Compound & Space group & System & Method & Remark & Result & observed \\
\hline
Al₂CoIr & #225 & (110) face, 8.3 Å film & GGA-PBEsol & - & surface energy γ 2.25 J/m^2 & - \\
SiGe7 & P-42m & neutral Ge-on-Si antisite, under -1.5% of biaxial strain in the (001) plane, 32-atom cell & GGA-PBEsol & - & theoretical gap between the highest occupied and lowest unoccupied levels 0.000 eV & - \\
AlO₄ScZn & #160 & (112̄0) face, 6.4 Å film & DFT-LDA & - & average nearest-neighbor distance 1.867 angstrom; distance between the top and bottom atomic planes of the slab 5.105 angstrom; shortest interatomic distance 1.758 angstrom & - \\
Ga2Al3As2Sb2P & Cm & - & rSCAN & doubtful: it includes the strain energy of another functional's geometry & formation energy from the elements -0.42 eV/atom & - \\
alpha-cristobalite SiO2 & P41212 & (001) surface, 8.6 Å film & GGA-PBEsol & - & ionization potential (IP) 7.94 eV & SiO2 (amorphous): ionisation energy = 9.4 eV \\
CGeSi₂ & #8 & Sb_Ge (site 3 of 4), 1 in 8 & r²SCAN & - & N(E) within ~0.4 eV of E_F 0.145 states/eV per atom & - \\
CuTaZr & #107 & (100) face, 5.8 Å film & GGA-PBEsol & - & electron work function 4.18 eV & - \\
ordered Sc₀.₅In₀.₂₅Al₀.₂₅N & #12 & Pb_Sc, 1 in 8 & GGA-PBE & - & lattice parameter a 10.48 angstrom; cell parameter along the b axis 3.204 angstrom; cell length c 5.575 angstrom; ⟨d⟩ from the doped site to its 6 NNs 2.413 angstrom; volume change per atom 2.949 % & - \\
Ag3Zn & Pm-3m & (111) surface, 9.2 Å film & GGA-PBEsol & doubtful & N(E) within ~0.2 eV of E_F 0.341 states/eV per atom & - \\
PtS₂Se₂Sn & #12 & 2D slab, 3 layers & PBE+D3(BJ) & - & theoretical lowest direct bandgap 0.812 eV & - \\
TiNbGe2 & Cmmm & (100) surface, 5.4 Å film & DFT-LDA & - & theoretical band gap 0.00 eV & - \\
AlInO₃ & #8 & Sn_In (4-fold site), 16.7% Sn & WC & - & theoretical largest energy gap near the Fermi level 1.661 eV; theoretical gap between the highest occupied and lowest unoccupied levels 0.000 eV & - \\
layered Li2MnO3 & C2/m & - & WC & - & highest spin moment of any atom 2.602 Bohr magnetons & ordered moment = 2.345 μB (for Mn, 6 K, neutron powder diffraction) \\
Ba2SrCo3O6 & C2 & - & DFT-LDA & - & highest spin moment of any atom 2.135 Bohr magnetons; excess enthalpy over a mechanical mixture of P3121 BaCoO₂ and P3121 SrCoO₂ -1.051 meV per atom & - \\
Br₃Cl₃Cs₂Ti & #160 & (112̄0) face, 3.7 Å film & GGA-PBEsol & - & ionization potential (IP) 6.45 eV & - \\
CsCl-type cesium bromide & - & (110) face, 6.0 Å film & SevenNet-0 (machine-learned potential) & - & surface energy γ 0.09 J/m^2 & - \\
I₂K₄O & #139 & (100) face, 13.4 Å film & GGA-PBE & - & E_vac − E_CBM 1.84 eV & - \\
Al₇Si & #123 & Hg_Si, 1 in 8 & GGA-PBE & - & N(E) within ~0.4 eV of E_F 0.404 states/eV per atom & - \\
HfZrS2Se2 & P3m1 & Sb substituting for Se (next to 3 Hf), 1 in 8 & PBE+D3(BJ) & - & lattice parameter a 3.653 angstrom; cell length c 11.96 angstrom; ⟨d⟩ from the doped site to its 3 NNs 2.946 angstrom; volume change per atom 0.192 % & - \\
AsBi₂I₄S₄Sb & #6 & - & PBE+D3(BJ) & doubtful: the cell and its end members may not have kept one structure & excess enthalpy over a mechanical mixture of Pmc21 BiSbS₂I₂ and Pmc21 BiAsS₂I₂ 0.703 meV per atom & - \\
TaW & P2/m & (010) surface, 11.3 Å film & PET-OMat-S (machine-learned potential) & - & surface energy γ 2.70 J/m^2 & - \\
ordered HfSTe₀.₅Se₀.₅ & #2 & - & r2SCAN+D3(BJ) & - & formation energy from the elements -1.58 eV/atom & - \\
hcp lanthanum & - & (0001) face, 15.2 Å film & r2SCAN+D3(BJ) & - & electron work function 3.19 eV & La (A3 (hexagonal), P63/mmc): work function = 3.3 eV (thermionic emission) \\
ScNi2Si2 & I4/mmm & neutral Sc vacancy, 25-atom cell & GGA-PBE & - & N(E) within ~0.4 eV of E_F 0.673 states/eV per atom & - \\